Computed values

osmium digermanide [C2/m, #12]; GGA-PBE; energy of formation -0.07 eV/atom
CuAl2-type iron digermanide; PET-OMATPES (a learned potential that was trained on r2SCAN), at its own relaxed structure and not DFT's; energy of formation 0.13 eV/atom
bismuth tantalate [Pnna, #52]; r2SCANh; energy of formation -2.42 eV/atom
Nd2Zr2O7 [Fd-3m]; DFT-LDA; energy of formation -3.78 eV/atom; vs expt.: formation enthalpy -967.24 kcal/mol (298 K)
delta-MoN [P63mc]; rVV10; energy of formation -0.43 eV/atom; vs expt.: MoN (phase not stated): formation enthalpy -17 kcal/mol, or -0.369 eV/atom
SZO [Pnma, #62]; rev-vdW-DF2; energy of formation -3.51 eV/atom; vs expt.: formation enthalpy -1778.2 kJ/mol (298 K)
L12 Rh<sub>3</sub>Sc; optB86b-vdW; energy of formation -0.62 eV/atom; vs expt.: formation enthalpy -207 kJ/mol (give or take 0.015, by direct synthesis calorimetry)
sodium hexatitanate [C2/m, #12]; BLYP; energy of formation -3.04 eV/atom; vs expt.: formation enthalpy -6320 kJ/mol (powder, 298.15 K, hydrofluoric acid solution calorimetry)
perovskite KZnF3 [Pm-3m]; r²SCAN; energy of formation -2.84 eV/atom
melilite-type CdSr<sub>2</sub>Ge<sub>2</sub>OS<sub>6</sub>; HSEsol; energy of formation -1.37 eV/atom
cerium tetraboride [P4/mbm, #127]; r2SCANh; energy of formation -0.67 eV/atom
Ag8GeS6 [Pna21]; PBE+D3; energy of formation -0.14 eV/atom; vs expt.: formation enthalpy -288 kJ/mol (at 298 K, by electromotive force measurements)